Calculated properties

Within r2SCAN+rVV10, orthorhombic Ba3AsO (Cmcm) is found to have a mean atomic volume of 30.4 Å3/atom. Within derived from HSE06, and from the study of doping limits (r2SCAN+rVV10, against HSE06's band edges), tetragonal Mg4Te3Se (P-4m2) is found to have a width of the Fermi-level window between the doping limits of 3.11 eV. Within r2SCAN+rVV10, defect chalcopyrite cadmium selenogallate is found to have a mean atomic volume of 25.5 Å3/atom. In the lab, CdGa2Se4 (I-4) shows a volume of 25.28 Å³/atom (diffraction). cubic Ag4BrCl3 (Pm-3m) was studied in r2SCAN+rVV10, where its calculated minimum direct band gap equals 3.38 eV. orthorhombic CuFe2S6 (Pmn2_1) was studied in r2SCAN+rVV10, where its mean atomic volume equals 14.3 Å3/atom. rhombohedral La3PtTeI2 (R3m) was studied in optB86b-vdW, where its interlayer sliding barrier equals 1.39 meV Å⁻² and its sliding energy barrier (higher value if there are two interlayer gaps) equals 1.39 meV Å⁻². The (11-1) surface of HfZr2 (Cm) was studied in r²SCAN, where its surface energy per unit area equals 2.07 J m-2. GaAs (dopant: Be, doping density: 10^19.5/cm³, growth: 550 °C at anion share 0.3) was studied in r2SCAN (remark: in holes, at the solubility limit), where its log10 of the doping limit per cubic centimeter equals 19.85.